Calculations on zircon-type ScVO4 (space group I41/amd) with LDA yield a volume of 11 Å³/atom. In the lab, it shows a volume of 11.79 Å³/atom (296 K, diffraction). Calculations on WIr (space group P4/mmm) with r²SCAN+rVV10 yield a density of states within about 0.2 eV of the Fermi level of 0.393 states/eV per atom, a mean Fermi velocity of 8.496 10⁵ m/s, a Drude plasma energy (mean over directions) of 7.431 eV, a Drude plasma energy (in the basal plane) of 7.709 eV, a Drude plasma energy (along c) of 6.839 eV and a resistivity times mean free path, ρλ (mean over directions) of 8.224 10⁻¹⁶ Ω m². Calculations on ordered AlAs₀.₈Sb₀.₂ (space group I4̄m2, #119) (uniaxially strained by +1% along [001]) with rSCAN yield a theoretical band gap of 1.4 eV. With rVV10, we obtain for ordered GaTe₀.₇₅Se₀.₂₅ (space group P3m1, #156) (under +1.5% shear between [0001] and [112̄0]) an energy relative to the unstrained cell of 0.166 meV/atom and a shear stress of 0.118 GPa. With r²SCAN, we obtain for Ca₃CuSn₂ (space group P4/mmm, #123) a volume of 26 Å³/atom. Calculations on MgCu2SiS4 (space group I-42m) (+1.5% biaxial strain in the (001) plane) with PBEsol (remark: without LO-TO splitting) yield a top optical phonon of 490 cm-1. Calculations on BiLaNa₂Se₄ (space group P2/m, #10) with PET-OMat-S (machine-learned potential) yield an energy of formation of -1.2 eV/atom. With r²SCAN, we obtain for STeTlY (space group C2/m, #12) (remark: doubtful: it includes the strain energy of another functional's geometry) an energy of formation of -1.5 eV/atom. Calculations on F₆In₂MnZn (space group Fm3̄m, #225) ((110) biaxial strain, ε = -2%) with HSE06 yield a largest spin moment on one atom of 4.448 μB, an energy relative to the unstrained cell of 3.977 meV/atom and a mean in-plane stress, positive in tension of -2.196 GPa. With r²SCAN, we obtain for AlAuScZn (space group F4̄3m, #216) a theoretical band gap of 0.0 eV. With PBEsol, we obtain for Mn₃Pt₂ (space group P4/mmm, #123) (uniaxially strained by +2% along [100]) (remark: not the ground state; doubtful) a lattice constant c of 16.96 Å, a density of 13.43 g/cm³, a mean distance to the nearest neighbour of 2.609 Å, a shortest distance from Pt to its first shell of neighbours of 2.647 Å, a longest distance from Pt to its first shell of neighbours of 2.869 Å and a mean transverse strain of -0.578 %. With HISS, we obtain for LiMg₃O₄Tl (space group Cm, #8) a volume of 13 Å³/atom. Calculations on ordered Sn₀.₂₅Ge₀.₂₅Si₀.₅O₂ (space group P2/m, #10) with PBEsol yield a theoretical smallest direct gap of 2.458 eV. With HSE06, we obtain for ordered ZnS₀.₅Se₀.₅ (space group P4̄m2, #115) a lowest optical phonon at the zone centre (negative if imaginary) of 64.41 cm⁻¹. Calculations on rock-salt NaCl (space group Fm-3m) (+2.4% biaxial strain in the (110) plane, other dimensions held) with HSE06 yield a theoretical smallest direct gap of 6.313 eV. Experimentally, unstrained NaCl (Fm-3m) has a band gap of 8.97 eV. With r²SCAN, we obtain for CuNiSi₂Zr (space group I4̄m2, #119) (uniaxially strained by -1.2% along [100]) a volume of 14 Å³/atom. With MACE-MPA-0 (machine-learned potential), we obtain for ordered Ga₀.₈Al₀.₂Sb₀.₆As₀.₄ (space group Imm2, #44) an energy of formation of -0.2 eV/atom. Calculations on Ag₅Al (space group P4/mmm, #123) (uniaxially strained by -1.5% along [100]) with PET-OMAD-S (machine-learned potential) yield an energy relative to the unstrained cell of 1.251 meV/atom and a uniaxial stress, positive in tension of -1.681 GPa. With r²SCAN, we obtain for ordered Sr₂NCl₀.₅I₀.₅ (space group R3̄m, #166) (constrained to the Ca₄N₂ClI lattice) a mean distance to the nearest neighbour of 2.653 Å and a mean distance from the Sr site to its 3 nearest neighbours of 2.516 Å. With HSE06, we obtain for Ag₃La₂Pt (space group Pmm2, #25) a density of states within about 0.4 eV of the Fermi level of 0.564 states/eV per atom. Calculations on GaMnSi (space group I4/mmm, #139) ((001) biaxial strain, ε = +2%) with r²SCAN yield a density of states within about 0.2 eV of the Fermi level of 0.381 states/eV per atom, an energy relative to the unstrained cell of 10.10 meV/atom and a mean in-plane stress, positive in tension of 6.085 GPa. Calculations on BaPdSnZn₂ (space group Imm2, #44) (pressure: 2 GPa) with r²SCAN yield a volume of 23 Å³/atom. Calculations on ordered Ba₀.₅Ca₀.₅AgAs (space group P3̄m1, #164) (+2% (112̄0) biaxial strain, out-of-plane dimension fixed) with BEEF-vdW yield a theoretical band gap of 0.0 eV. With r²SCAN, we obtain for hcp Fe (remark: without LO-TO splitting) a top optical phonon of 338 cm-1. Calculations on InGa4AlNAs5 (space group Cm) with LC-ωPBE+SOC yield a theoretical smallest direct gap of 4.138 eV. With PBEsol, we obtain for AuCuO₄Rb₂ (space group Amm2, #38) a shear modulus (Hill average) of 14.03 GPa, a Young's modulus (Hill average) of 36.92 GPa, a highest zone-centre vibration of the computed cell of 632.4 cm⁻¹, an energy of mixing from RbCuO2 and RbAuO2 in the Cmcm structure of 11.00 meV/atom, a Poisson's ratio (Hill average) of 0.316 and a longitudinal speed of sound in a polycrystal of 3.227 km/s. Calculations on ordered Ge₀.₅Sn₀.₅ (space group Pmma, #51) (constrained to the SiSn lattice) with HSE06 yield a theoretical band gap of 0.0 eV. Calculations on ordered GaP₀.₅As₀.₅ (space group P2₁/m, #11) with PET-OMAD-S (machine-learned potential) yield a shear modulus (Hill average) of 36.53 GPa, a Young's modulus (Hill average) of 92.36 GPa, a Poisson's ratio (Hill average) of 0.264, a Vickers hardness (empirical estimate) of 5.515 GPa, a longitudinal speed of sound in a polycrystal of 4.912 km/s and a transverse speed of sound in a polycrystal of 2.780 km/s. With PBEsol, we obtain for HfSnO4 (space group Cmmm) (at 6 GPa) a volume of 12 Å³/atom. With LDA, we obtain for Zr3S3SeTe2 (space group Cm) (remark: doubtful: the gap is so narrow that the bands may be crossed or inverted) a theoretical smallest direct gap of 0.415 eV. Calculations on Ni2C (space group Pnnm) with PBEsol yield a lowest optical phonon at the zone centre (negative if imaginary) of 128.6 cm⁻¹. Calculations on MgNi2O3 (space group C2/m) with HSE06 (remark: doubtful) yield a hole mass (harmonic mean over directions) of 1.142 m_e.